Computed values

## Mg₂BeAsBrCl₂ (#164)
r2SCAN results
atomic volume: 21.7 Å^3/atom

## wurtzite InN (P63mc), (10-10) surface
r2SCAN results
surface energy per unit area: 1.45 J/m2

## ordered K₀.₅Na₀.₅BTeO₅ (#5)
DD-r2SCANH with spin-orbit coupling results
DD-r2SCANH minimum direct gap minus fundamental gap: 0.00 eV

## Y₆Ni₂₃ (#225), compare: mixture
LDA against the same mixture relaxed again results
ΔE_LDA vs. competing-phase mixture: 51 meV per atom

## Os₁₅Cu (#187), NM calculation
r2SCAN results
density: 21.75 g/cm3
cohesive energy Ec: 7.67 eV/atom
DOS at the Fermi level: 0.856 per eV per atom

## Mg₂Ru₄Al₃ (#139)
r2SCAN results
formation energy: -0.44 eV/atom

## Ni(HNO₃)(NO₃)₂ (#1)
r2SCAN+U+rVV10 results
atomic volume: 10.3 Å^3/atom

## Na₂O (#225)
HSE06 results
calculated bandgap energy: 3.50 eV

## α-NbO₂
HSE06 results
calculated bandgap energy: 1.50 eV
expt.: band gap = 0.88 eV

## Ta₂O₅ (#141)
QSGW with the vertex results
fundamental gap from vertex-corrected quasiparticle self-consistent GW: 5.03 eV
minimum direct band gap from QSGW with vertex corrections: 5.63 eV
expt.: Ta2O5 (Amm2): band gap = 4.0 eV (powder, diffuse reflectance); Ta2O5 (phase not stated): band gap = 4.0 eV (approximate)

## B₂O₃ (#206), (100) face
r2SCAN results
remark: may be polar
surface energy per unit area: 3.30 J/m2
expt.: B2O3 (phase not stated): mean surface energy = 0.096 J/m² (solid)

## CaPdCu4 (F-43m), interstitial He
r2SCAN results
net cell magnetic moment change ΔM for one added He atom: 0.00 Bohr magnetons

## orthorhombic β-LiAlO₂
r2SCAN results
density: 2.72 g/cm3
decomposition energy ΔEd (compound minus competing phases): 8 meV per atom
cohesive energy Ec: 5.67 eV/atom
expt.: density = 2.685 g/cm³ (β, orthorhombic)

## Y₂MnRh₅B₂ (#127)
r2SCAN results
net magnetization: 0.00 μB per atom

## alpha-As₄S₄
HSE06 results
calculated min. direct gap: 2.68 eV

## CeThO₄ (#141)
r2SCAN+rVV10 results
shear modulus: 86 GPa
modulus of elasticity in tension: 226 GPa